With r2SCAN meta-GGA, we obtain for orthorhombic Br3 I2 In4 Tl1 (Imm2) (remark: doubtful) a me* of 0.29 m_0.
With r2SCAN meta-GGA, we obtain for hcp Rh (P = 12 GPa) a density of states within about 0.2 eV of the Fermi energy of 1.528 states/eV per atom, a ħω_p (directional average) of 8.793 eV, a bare in-plane plasma frequency ωp,ab of 8.245 eV, a c-axis unscreened plasma energy of 9.796 eV, a bulk resistivity × MFP, directional mean of 3.596 10⁻¹⁶ Ω m² and a resistivity–mean free path product in the basal plane of 4.416 10⁻¹⁶ Ω m². In the lab, Rh (Fm-3m) shows a product of resistivity and mean free path of 4.5 10⁻¹⁶ Ω m² (film, by Fuchs' model, Fuchs-Sondheimer fit of resistivity against thickness). In the lab, Rh (Fm-3m) at ambient pressure shows a plasma energy of 4.16 eV (from infrared Drude fit, optical).
With DFT-LDA, we obtain for LiYS2 (I41/amd) a formation energy of -2.0 eV/atom.
Calculations on BaS2O6 (R3) with r²SCAN+D3(BJ) yield a volume per atom of 19 Å³/atom.
With optB88-vdW, we obtain for Pb5Si2C (Cmm2) a density of states within about 0.2 eV of the Fermi energy of 0.495 states/eV per atom.
With r2SCAN meta-GGA, we obtain for orthorhombic F5 In1 Sn1 (Immm) a crystal density of 3.798 g/cm³, a mean nearest-neighbour (NN) spacing of 2.056 Å, a lattice parameter a of 4.121 Å, a lattice constant b of 7.670 Å, a cell parameter along the c axis of 9.089 Å and a mean bond length between the Sn site and its 6 nearest neighbours of 1.985 Å.
With vdW-DF2, we obtain for trigonal Hf2 S1 Se5 Sn1 (P3m1) (+2.4% strain applied along the [11-20] axis) a volume per atom of 29 Å³/atom.
Calculations on orthorhombic Cu2 Hg1 Se2 Te2 Zr1 (Fmm2) (+1% equibiaxial strain in (100)) with DFT (PBEsol) yield a strain energy Es of 1.327 meV atom⁻¹ and a mean in-plane normal stress in the tension-positive convention of 0.808 GPa.
Calculations on tetragonal Al2 N1 P1 (P-4m2) (-0.8% strain applied along the [100] axis) with DFT-LDA (remark: doubtful: the average over energy may be far from the value at the Fermi level itself, and can even change the other way) yield a density of states within about 0.2 eV of the Fermi energy of 0.137 states/eV per atom.
Calculations on tetragonal Cs1 Ga1 Te2 (P42/m) with r2SCAN meta-GGA yield a compression modulus of 6 GPa.
With DFT (PBEsol), we obtain for Rb3YI6 (R-3) a formation energy of -1.6 eV/atom.
With PET-MAD-S 1.6+D3(BJ) (machine-learned potential), we obtain for hexagonal Al1 As1 Ca1 O1 (P63mc) an elastic constant C44 of 48.55 GPa, a ν_VRH of 0.240, a vL (polycrystal) of 6.234 km s⁻¹, a polycrystalline shear wave velocity of 3.647 km s⁻¹ and a θD^el of 458.0 K.